{"compound": "AgAlTe2 (silver aluminum telluride)", "space_group": "Pmn21", "method": "DFT-r2SCAN", "mean atomic volume [Å³/atom]": 31.0, "experiment": "AgAlTe2 (I-42d): volume 29.31 Å³/atom (diffraction)"}
{"compound": "HfFePtSi2", "space_group": "I-4m2", "system": "in the HfFeNiSi2 lattice", "method": "PET-OMat-S (machine-learned potential)", "elastic constant C44 [GPa]": 116.1, "Poisson's ratio from the Hill-averaged bulk and shear moduli": 0.328, "polycrystalline longitudinal sound velocity [km/s]": 5.952, "shear sound speed (polycrystalline) [km/s]": 3.013, "elastic Debye temperature θD [K]": 422.4}
{"compound": "C6Al2Cl10N2S4", "space_group": "P-1", "system": "-2% uniaxial strain along [001]", "method": "r2SCAN+D3(BJ)", "strain energy Es [meV per atom]": 0.142, "σ (uniaxial, tension positive) [GPa]": -0.107}
{"compound": "Nb2Co8NiGa", "space_group": "P3m1", "method": "DFT-PBEsol", "mean atomic volume [Å³/atom]": 11.6}
{"compound": "PtSiGe", "space_group": "I-4", "method": "DFT-r2SCAN", "formation energy [eV/atom]": -0.35}
{"compound": "Cr4AgHgSe8", "space_group": "F-43m", "system": "spins tetrahedral", "method": "DFT (LDA)", "maximum local spin moment [μB]": 2.667, "E − E(FM start) [meV per Cr atom]": 81.17}
{"compound": "ordered In0.2Al0.8P0.4As0.6", "space_group": "Imm2", "method": "DFT-r2SCAN", "me* [m₀]": 0.34}
{"compound": "Ba2CuO2F2", "space_group": "I4/mmm", "method": "MS2", "remark": "doubtful: it includes the strain energy of another functional's geometry", "formation energy [eV/atom]": -2.71}
{"compound": "SnBr2 (tin(II) bromide)", "space_group": "Pnma", "method": "evGW0@PBEsol", "calculated energy band gap [eV]": 3.57, "experiment": "band gap 3.4 eV"}
{"compound": "ordered InP0.4As0.6", "space_group": "I-4m2", "method": "DFT-PBEsol", "Hill-averaged shear modulus GH [GPa]": 28.25, "E_Hill [GPa]": 73.17, "elastic constant C11 [GPa]": 103.4, "elastic constant C12 [GPa]": 28.11, "elastic constant C13 [GPa]": 47.13, "elastic constant C33 [GPa]": 83.55}
{"compound": "AuNiSn", "space_group": "P-62m", "method": "PBEsol+DMFT", "largest long-lived d-shell local moment in the paramagnetic state [μB]": 0.072, "largest equal-time local magnetic moment of any d shell [μB]": 0.945, "quasiparticle mass enhancement factor m*/mb": 1.290}
{"compound": "ordered Sr2CaSn0.5Ge0.5Se4", "space_group": "C2/m", "system": "under +2.4% shear between [001] and [010]", "method": "DFT-PBEsol", "strain energy Es [meV per atom]": 2.556, "σ_shear [GPa]": 1.245}
{"compound": "Cs2NpBr6", "space_group": "Fm-3m", "method": "DFT-PBEsol", "remark": "not the ground state; doubtful", "calculated energy band gap [eV]": 0.34}
{"compound": "GeBi2S2Te2", "space_group": "Pmm2", "method": "optB88-vdW", "formation energy [eV/atom]": -0.17}
{"compound": "WMo2S6", "system": "sheet, +1.5% biaxial strain in its plane", "method": "DFT-HSE06", "calculated energy band gap [eV]": 1.80}
{"compound": "ordered Ga0.625Al0.375Se0.875S0.125", "space_group": "P3m1", "method": "DFT (LDA)", "me* [m₀]": 0.22}
{"compound": "Al2B3As3Sb2", "space_group": "Imm2", "method": "DFT-HSE06", "remark": "doubtful", "calculated energy band gap [eV]": 0.22}
{"compound": "ordered NaAuSe0.5S2.5", "space_group": "C2", "method": "TPSS", "harmonic average of the effective mass of holes over crystal directions [m₀]": 1.109}
{"compound": "CuNCO", "space_group": "Cm", "method": "TASK", "calculated direct gap Eg,dir [eV]": 3.273}
{"compound": "Sc3GaAl2N6", "space_group": "Cm", "system": "+1.6% uniaxial strain parallel to [001]", "method": "BLYP", "harmonic average of the effective mass of holes over crystal directions [m₀]": 0.649}
{"compound": "ordered CrBr3.5Cl0.5", "space_group": "Cm", "method": "r2SCAN+rVV10", "formation energy [eV/atom]": -1.04}
{"compound": "ordered PbS0.4Se0.2Te0.4", "space_group": "I4mm", "method": "BLYP", "me* [m₀]": 1.06}
{"compound": "Zr2BAs", "space_group": "Cmcm", "method": "DFT-r2SCAN", "formation energy [eV/atom]": -0.89}
{"compound": "AgAl2S4", "space_group": "P-42m", "method": "DFT-HSE06", "remark": "without LO-TO splitting", "top zone-centre optical mode [1/cm]": 443}
{"compound": "V5RuGe2", "space_group": "P-4m2", "system": "-0.8% uniaxial strain parallel to [100]", "method": "HSE03", "mean atomic volume [Å³/atom]": 13.0}
{"compound": "FeIr3Ga2", "space_group": "P4/mmm", "system": "+1% (110) biaxial strain", "method": "DFT-PBEsol", "unit-cell parameter a [Å]": 2.997, "c-axis lattice parameter [Å]": 9.133, "D_calc [g cm⁻³]": 15.63, "mean nearest-neighbour distance [Å]": 2.580, "minimum first-shell distance around Ir [Å]": 2.568, "longest Ir–neighbour distance in the first coordination sphere [Å]": 2.644}
{"compound": "In2Al2NAs3", "space_group": "Cmmm", "method": "WC", "DOS within ~0.2 eV of EF [states/eV per atom]": 0.383}
{"compound": "SrCuSeF", "space_group": "P4/nmm", "system": "+1.5% (001) biaxial strain", "method": "DFT-r2SCAN", "unit-cell parameter a [Å]": 4.115, "c-axis lattice parameter [Å]": 8.699, "D_calc [g cm⁻³]": 5.617, "mean nearest-neighbour distance [Å]": 2.505, "minimum first-shell distance around Cu [Å]": 2.522, "longest Cu–neighbour distance in the first coordination sphere [Å]": 2.522, "experiment": "unstrained SrCuSeF (P4/nmm): a = 4.063, c = 8.842 Å (diffraction)"}
{"compound": "ordered Ga0.625Al0.375N", "space_group": "Amm2", "method": "BLYP", "calculated direct gap Eg,dir [eV]": 2.703}
{"compound": "double perovskite Ba2ZnMoO6", "method": "DFT-HSE06", "remark": "doubtful: two programs disagree under PBEsol", "harmonic average of the effective mass of holes over crystal directions [m₀]": 1.830}
{"compound": "MnIr2", "space_group": "Cmcm", "method": "DFT-PBEsol", "remark": "not the ground state; doubtful", "formation energy [eV/atom]": -0.15}
{"compound": "Rb3NiO2", "space_group": "P42/mnm", "system": "+2.25% uniaxial strain along [110], other dimensions held", "method": "DFT-HSE06", "magnetic moment per atom [μB/atom]": 0.17}